First-principles data

1. tetragonal ZrH2, pressurized to 15 GPa: PBEsol calculated band gap 0.00 eV
2. intermetallic CsAu (space group Pm-3m): HSE06@PBE calculated band gap 1.01 eV [experiment: optical gap 2.6 eV (optical absorption)]
3. Li (space group Fm-3m), +3.6% biaxial strain in the (110) plane, other dimensions held: PBEsol calculated band gap 0.00 eV [experiment: unstrained Li (phase not stated): band gap 0 eV (a metal, no gap)]
4. BaMg2Sb2 (barium magnesium antimonide) (space group P-3m1), (0001) biaxial strain, ε = -0.8%: PW91 calculated band gap 0.88 eV